Calculated properties

compound	space group	case	expt.	method	remark	volume [Å³/atom]
SnTiO2	R-3m	-	-	DFT (LDA)	-	15
MgZn2S3	P3m1	-	-	DFT-r2SCAN	-	20
BaSrSnTiO6	Pmm2	-	-	SevenNet-l3i5 (machine-learned potential)	-	14
anatase hafnium(IV) oxide	I41/amd	-	HfO2 (P21/c): volume 11.53 Å³/atom (diffraction)	MACE-MPA-0+D3(BJ) (machine-learned potential)	-	14
lanarkite (Pb2SO5)	-	(001) plane strained biaxially by +2%	unstrained Pb2SO5 (C2/m): volume 15.39 Å³/atom (diffraction)	SCAN	-	16
cubic double perovskite barium zinc tungstate	-	uniaxial [110] strain of -1.2%	unstrained Ba2ZnWO6 (Fm-3m): volume 13.37 Å³/atom (diffraction)	DFT-PBEsol	-	13
Si4C3Ge	Cm	uniaxial [100] strain of -4.5%	-	DFT-PBE	-	13
rock-salt VO	Fm-3m	-	volume 8.57 Å³/atom (diffraction)	DFT (LDA)	not the ground state; doubtful	9
Co3Ag3Sn2	Pmm2	-1% biaxial strain in the (100) plane	-	PET-OMat-S (machine-learned potential)	-	16
In2Ga5AlP8	P3m1	uniaxial [1-100] strain of +1%	-	DFT-PBEsol	-	22
Y2ScInN4	Cm	-	-	DFT (LDA)	-	13
Y2MnNiPb2	P-4m2	-	-	PET-OMat-S (machine-learned potential)	-	23
Cs2TlFeF6	Fm-3m	-	-	DFT-PBE	-	21
MnCuGa2	P4/mmm	-	-	DFT-PBEsol	-	13
CdCl2	R-3m	-	volume 24.94 Å³/atom (diffraction)	DFT (LDA)	-	23
Zn4S3Se	Cmmm	-	-	PET-OMat-S (machine-learned potential)	-	17
TaNbAs2	Imm2	(100) plane strained biaxially by +2.4%	-	DFT-r2SCAN	-	18
KLaZrTiO6	F-43m	-	-	DFT-PBEsol	-	13
beta-Sn	I41/amd	-	volume 27.06 Å³/atom (298 K, diffraction)	DFT-r2SCAN	-	28
GeSnO4	Pmn21	-	-	PET-OMat-S+D3(BJ) (machine-learned potential)	-	11
In2Ga3As5	R3m	(0001) plane strained biaxially by -0.75%	-	PET-MAD-S 1.6+D3(BJ) (machine-learned potential)	-	24
NaY2FeO6	R-3	-	-	DFT-PBEsol	-	12
CSi2N4	P21/m	-	-	DFT-PBEsol	-	9
KPd2O3	R-3m	(0001) plane strained biaxially by +1%	unstrained KPd2O3 (R-3m): volume 16.66 Å³/atom (293 K, diffraction)	PET-OMat-S (machine-learned potential)	-	18
LaRhGe3	I4mm	-	-	DFT-r2SCAN	-	20
Sn5SiGe6	P31m	(0001) plane strained biaxially by +2%	-	GFN1-xTB (tight binding)	-	28
ZnCdSe2	P3m1	(0001) plane strained biaxially by +2.4%	-	Stillinger-Weber (force field)	-	26
AgAl	P-3m1	-	AgAl (R-3m): volume 17.18 Å³/atom (diffraction)	EAM (force field)	doubtful: it relaxed to a cell whose proportions differ from the given one's by over 8%	17
Hf2WCrN2	P4mm	-	-	DFT-PBEsol	-	12
Ge3Si5	Amm2	(100) plane strained biaxially by -1%	-	SevenNet-0 (machine-learned potential)	-	21
Ta5W2C7	R-3m	-2% uniaxial strain along [1-100]	-	DFT-PBE	-	11
LuHf2Zr	Pmm2	-	-	SCAN	-	23